DFT results

Al3PAs2 (P3m1), neutral P vacancy defect (Vac_P), 54-atom cell, μ_i = μ_i(pure element) by PBE (remark: doubtful) → defect formation energy 4.10 eV
CdSbS2Br (C2/m), neutral Sb vacancy defect (Vac_Sb), simulation box of 30 atoms by r²SCAN+D4 → largest single-site spin moment (m_max) 0.100 μ_B
HfMoCN (P3m1) by PBE → D(E) averaged from about 0.2 eV below to about 0.2 eV above E_F 0.343 states/eV per atom, average band velocity magnitude at E_F 3.634 10⁵ m/s
alpha-lithium metaaluminate, N substituting for O (N_O), -0.75% biaxial strain in the (0001) plane (cubic {111}), 1 in 14 substituted by PBEsol+D3(BJ) → total spin moment m_s of the cell 1 μ_B, largest single-site spin moment (m_max) 0.656 μ_B
Si4GeSn3 (R3m), neutral Si vacancy defect (Vac_Si) (site 3 of 4), 32-atom cell, μ_i = μ_i(pure element) by PET-OMat-S (machine-learned potential) → defect formation energy 1.34 eV
GeSi5N8 (I-4), neutral Ge-on-Si antisite (site 2 of 2), 28-atom cell, from the pure elements by RPBE (remark: doubtful: it includes the strain energy of another functional's geometry) → defect formation energy 2.75 eV
Ge5Si7 (P3m1), neutral Ge vacancy defect (Vac_Ge) (site 4 of 5), simulation box of 36 atoms by PBE0 (remark: doubtful) → total spin moment m_s of the cell 0.500 μ_B, largest single-site spin moment (m_max) 0.064 μ_B
CrB-type scandium monosilicide, (001)-oriented surface, d_slab = 12.7 Å by optB88-vdW → electron work function 3.98 eV
trigonal tellurium (P3121), (0001)-oriented surface, d_slab = 6.0 Å by r2SCAN (remark: doubtful) → computed minimum direct band gap 0.965 eV; vs measured: bulk Te (P3121): band gap = 0.33 eV
ScInO3 (R-3) by RPBE → hole conductivity effective mass (directional harmonic mean) 1.826 m₀
carbon (C), substitutional P impurity (P_C) in a sheet, 3.12% P doping by PBE → total spin moment m_s of the cell 1 μ_B, largest single-site spin moment (m_max) 0.052 μ_B
NbAs2 (C2/m), (100) surface, 4.0 Å film by MACE-MPA-0 (machine-learned potential) → surface energy 1.03 J/m^2
carborundum (SiC) (P63/mmc) by LDA → E_form 0.52 eV per atom; vs measured: SiC (phase not stated): formation enthalpy = -65.3 kJ/mol (298 K)
Cd2SSe (P4/nmm), (100)-oriented surface, d_slab = 10.0 Å by r²SCAN+D4 (remark: doubtful: it includes the strain energy of another functional's geometry) → surface energy 0.79 J/m^2
SnGe2Se2Te (P3m1), (11-20)-oriented surface, d_slab = 4.1 Å by PET-OMAD-S (machine-learned potential) → surface energy 0.25 J/m^2
InAl3AsSb3 (R3m), Hg substituting for In, 1 in 4 by PET-OMat-S (machine-learned potential) → substitution energy E_sub 0.58 eV